{"compound": "LaAlGe", "space_group": "I4₁md, #109", "method": "LDA", "average volume per atom [Å^3/atom]": 22, "experimental value": "volume 23.23 Å³/atom (diffraction)"}
{"compound": "anticotunnite Li₂O", "system": "-1.2% biaxial strain in the (001) plane", "method": "vdW-DF2", "average volume per atom [Å^3/atom]": 8, "experimental value": "unstrained Li2O (Fm-3m): volume 8.23 Å³/atom (diffraction)"}
{"compound": "ordered WSi₀.₅Ge₀.₅", "space_group": "P2/m, #10", "method": "PET-OMAD-S (machine-learned potential)", "incompressibility [GPa]": 198}
{"compound": "La₂Ag₂O₅", "space_group": "C2/m, #12", "method": "r2SCAN+D4", "density of states within about 0.2 eV of the Fermi energy [states/eV per atom]": 0.264}
{"compound": "PbCdO₂", "space_group": "Pnma, #62", "system": "at 8 GPa", "method": "GGA-PBEsol", "remark": "without LO-TO splitting", "maximum zone-center phonon frequency (no LO-TO splitting) [cm^-1]": 522}
{"compound": "ordered Mg₀.₇₅Hg₀.₂₅S₀.₂₅Se₀.₇₅", "space_group": "Amm2, #38", "method": "SG4", "theoretical band-gap energy [eV]": 1.2}
{"compound": "TlNaS", "space_group": "P4/nmm, #129", "method": "GGA-PBEsol", "remark": "doubtful: the cell is unstable against strain in DFT", "elastic tensor component C11 [GPa]": 45.62, "elastic tensor component C12 [GPa]": 16.19, "elastic tensor component C13 [GPa]": 22.03, "elastic tensor component C33 [GPa]": 57.72, "elastic tensor component C44 [GPa]": -7.89}
{"compound": "TiRuIrSn", "space_group": "I-4m2, #119", "method": "LAK", "density of states within about 0.2 eV of the Fermi energy [states/eV per atom]": 0.304, "Fermi velocity averaged over the Fermi surface [10⁵ m/s]": 5.911}
{"compound": "Gd3CuAg2O6", "space_group": "C2/m", "method": "HSE", "conduction-band effective mass [m_0]": 0.60}
{"compound": "B2 LuHg", "method": "LDA", "average volume per atom [Å^3/atom]": 22, "experimental value": "volume 23.46 Å³/atom (diffraction)"}
{"compound": "Ga2S2Te", "space_group": "I41md", "method": "r2SCAN+D4", "average volume per atom [Å^3/atom]": 25}
{"compound": "LaAu₂Sn₂", "space_group": "P2₁/m, #11", "method": "r²SCAN", "theoretical band-gap energy [eV]": 0.0}
{"compound": "Cs2KOI", "space_group": "P4/mmm", "method": "sX-LDA", "average volume per atom [Å^3/atom]": 34}
{"compound": "Al4In3Ga", "space_group": "P4/mmm", "method": "GGA-PBEsol", "enthalpy of formation [eV per atom]": 0.1}
{"compound": "NaIrS₂", "space_group": "R-3m, #166", "method": "HSE", "theoretical smallest direct gap [eV]": 2.279}
{"compound": "VBiO₅", "space_group": "C2/c, #15", "method": "r²SCAN", "a [Å]": 7.248, "b-axis length [Å]": 8.917, "lattice constant c [Å]": 7.473, "density [g cm⁻³]": 5.136, "average nearest-neighbor distance [Å]": 1.803, "angle β between the conventional lattice vectors a and c [degrees]": 114.5}
{"compound": "CeAu2Mg", "space_group": "Fm-3m", "method": "PET-OMat-S (machine-learned potential)", "average volume per atom [Å^3/atom]": 22}
{"compound": "LiSrP", "space_group": "P-6m2", "method": "PBE0", "theoretical smallest direct gap [eV]": 2.421}
{"compound": "FeRh₂In", "space_group": "P4/mmm, #123", "method": "r2SCAN+rVV10", "net magnetic moment μ [μ_B/atom]": 1.2}
{"compound": "CdCN₂", "space_group": "R-3m, #166", "system": "+2.4% shear strain between [11-20] and [1-100]", "method": "r²SCAN", "E_strain [meV per atom]": 0.712, "shear stress [GPa]": 0.720}
{"compound": "CdGa₂O₄", "space_group": "P-42m, #111", "method": "LDA", "conduction-band effective mass [m_0]": 0.23}
{"compound": "AgCuAl₂", "space_group": "P6₃mc, #186", "method": "LDA", "average volume per atom [Å^3/atom]": 15}
{"compound": "Nb₁₀FeCo", "space_group": "I4/mmm, #139", "method": "r²SCAN", "density [g cm⁻³]": 8.531, "average nearest-neighbor distance [Å]": 2.782, "a [Å]": 4.600, "lattice constant c [Å]": 19.20, "mean separation ⟨d⟩ between iron and its 8 closest neighbors [Å]": 2.736, "mean separation ⟨d⟩ between cobalt and its 8 closest neighbors [Å]": 2.736}
{"compound": "ordered Mg₀.₅Hg₀.₅SnAs₂", "space_group": "I-4, #82", "method": "vdW-DF3-opt2", "average volume per atom [Å^3/atom]": 29}
{"compound": "VWGe₄", "space_group": "C2/m, #12", "method": "BEEF-vdW", "enthalpy of formation [eV per atom]": 0.0}
{"compound": "GaAl₂P₃", "space_group": "I-4m2, #119", "method": "GFN1-xTB (tight binding)", "average volume per atom [Å^3/atom]": 22}
{"compound": "In₂GaP₂As", "space_group": "I-4m2, #119", "system": "+3% biaxial strain in the (001) plane", "method": "BEEF-vdW", "average volume per atom [Å^3/atom]": 27}
{"compound": "NaSc₂BiO₆", "space_group": "R3, #146", "system": "at 16 GPa", "method": "GGA-PBEsol", "remark": "without LO-TO splitting", "maximum zone-center phonon frequency (no LO-TO splitting) [cm^-1]": 711}
{"compound": "Ag₅Sn", "space_group": "R32, #155", "method": "MACE-MPA-0 (machine-learned potential)", "G_VRH [GPa]": 19.02, "Hill-averaged Young's modulus [GPa]": 51.94, "elastic tensor component C11 [GPa]": 91.37, "elastic tensor component C12 [GPa]": 59.22, "elastic tensor component C13 [GPa]": 45.00, "elastic tensor component C33 [GPa]": 98.70}
{"compound": "Rh₃Pt", "space_group": "I4/mmm, #139", "method": "GGA-PBEsol", "intrinsic resistivity at 300 K [uOhm cm]": 6}
{"compound": "SnCo₃Ge₂", "space_group": "P6/mmm, #191", "method": "PET-OMat-S (machine-learned potential)", "incompressibility [GPa]": 146}
{"compound": "ordered Hg₀.₂₅Zn₀.₅Cd₀.₂₅S₀.₂₅Se₀.₇₅", "space_group": "Cm, #8", "system": "+1.5% biaxial strain in the (001) plane", "method": "GGA-PBEsol", "theoretical band-gap energy [eV]": 0.3}